Compound & Symmetry & Case & Method & Result & experimental value \\
\hline
Ru3Pt5 & P4/mmm & - & DFT-r2SCAN & volume 14.6 Å³/atom & - \\
monoclinic Au-Sn compound AuSn2 (001) surface & C2/c, monoclinic & 8.6 Å film & vdW-DF2 & calculated energy gap 0.00 eV & bulk AuSn2 (Pbca): band gap 0 eV (a metal, no gap) \\
CrGaSe3 & P21/m & sheet, 2 layers & DFT-HSE06 & CBM depth below vacuum 4.52 eV & - \\
rock-salt TiC & Fm-3m & - & MACE-MPA-0 (machine-learned potential) & G_VRH 204.0 GPa; Young's modulus (Voigt–Reuss–Hill average) 490.5 GPa; second-order elastic constant C11 604.6 GPa; second-order elastic constant C12 109.6 GPa; second-order elastic constant C44 179.2 GPa; νH 0.202 & shear modulus 186 GPa (single crystal, 298 K), Young's modulus 450 GPa (fcc), C11 500 GPa, C12 110 GPa (single crystal), C44 175 GPa (cubic, single crystal, 298 K), Poisson's ratio 0.19 (face centered cubic) \\